First-principles data

hexagonal SrHf₃As₄ (space group P6₃/mmc) by r2SCAN meta-GGA => absorption of a small sphere in water (400 to 700 nm) 13 μm²/μm³, absorption of a small sphere in water (700 to 1350 nm) 11 μm²/μm³
trigonal Ru₂IrO₆ (space group P321) by r2SCAN meta-GGA => mean Bader charge (Ru) 1.88 e, mean Bader charge (Ir) 1.81 e, mean Bader charge (O) -0.93 e
tetragonal Ba₂Ag₂CoO₂Se₂ (space group I4/mmm) by r2SCAN meta-GGA => largest spin moment within a sphere 2.43 μB [measured: ordered moment = 3.97 μB (for Co, 5 K, powder neutron diffraction)]
monoclinic NaCo(SO₄)₂ (space group C2/m) by r2SCAN+U => mean Bader basin volume (Na) 8.9 Å³, mean Bader basin volume (Co) 7.6 Å³, mean Bader basin volume (S) 3.5 Å³, mean Bader basin volume (O) 15.0 Å³